DFT (r2SCAN) run on 3C-elemental silver finished: bulk modulus = 105 GPa [measured: bulk modulus = 100 GPa (approximate value)]
vdW-DF-cx run on Mo2Co (Fmmm) finished: bulk modulus = 280 GPa
DFT-PBE run on Sn3Si5 (P-43m) finished: bulk modulus = 62 GPa
CHGNet 0.3.0 (machine-learned potential) run on Ba2FeVO6 (P4/mmm) finished: bulk modulus = 128 GPa
DFT-PBE run on fcc iridium (Fm-3m) finished: bulk modulus = 349 GPa [measured: bulk modulus = 355 GPa (fcc, 300 K)]
DFT-PBEsol run on zinc blende mercuric sulfide, in the CdS lattice finished: bulk modulus = 71 GPa [measured: unstrained HgS (cinnabar, P3121): bulk modulus = 19.4 GPa (powder, compressibility data)]
MACE-MPA-0 (machine-learned potential) run on ordered Sn1.5Ge1.5As4 (R-3m) finished: bulk modulus = 53 GPa
rVV10 run on platinum(IV) sulfide (Pa-3) finished: bulk modulus = 125 GPa
DFT-PBEsol run on zinc-blende AlP (F-43m) finished: bulk modulus = 87 GPa [measured: bulk modulus = 95 GPa]
SevenNet-0 (machine-learned potential) run on Zn2CdMgTe4 (Cm) finished: bulk modulus = 38 GPa
r2SCAN+D3(BJ) run on half-Heusler lithium zinc arsenide (F-43m) finished: bulk modulus = 63 GPa
PET-OMAD-S (machine-learned potential) run on ordered RuSn0.25Si0.75 (R3) finished: bulk modulus = 193 GPa
DFT-PBE run on LiSbS3 (R3c) finished: bulk modulus = 44 GPa
SevenNet-0 (machine-learned potential) run on GaIn4As2P3 (I-4m2) finished: bulk modulus = 55 GPa
MACE-MPA-0 (machine-learned potential) run on GaVO4 (Cmmm) finished: bulk modulus = 174 GPa
PET-OMat-S (machine-learned potential) run on ordered Sn1.25Si0.75C (Pm) finished: bulk modulus = 86 GPa
PET-OMat-S+D3(BJ) (machine-learned potential) run on TaScCl8 (P2) finished: bulk modulus = 12 GPa
PET-OMAD-S (machine-learned potential) run on GaInPSb (Pmm2) finished: bulk modulus = 56 GPa
SevenNet-0 (machine-learned potential) run on SnGeSi10 (Cm) finished: bulk modulus = 79 GPa
PET-OMAD-S (machine-learned potential) run on Sn2Si3CGe4 (R3m) finished: bulk modulus = 70 GPa
DFT (r2SCAN) run on antifluorite potassium hexabromorhenate(IV) (remark: not the ground state) finished: bulk modulus = 15 GPa
DFT-PBEsol run on CsRbO (F-43m) finished: bulk modulus = 26 GPa
PET-MAD-S 1.6 (machine-learned potential) run on ordered Cd0.25Hg0.75Te (P-43m) finished: bulk modulus = 38 GPa
PET-OMat-S (machine-learned potential) run on PbSi4C5 (R3m) finished: bulk modulus = 169 GPa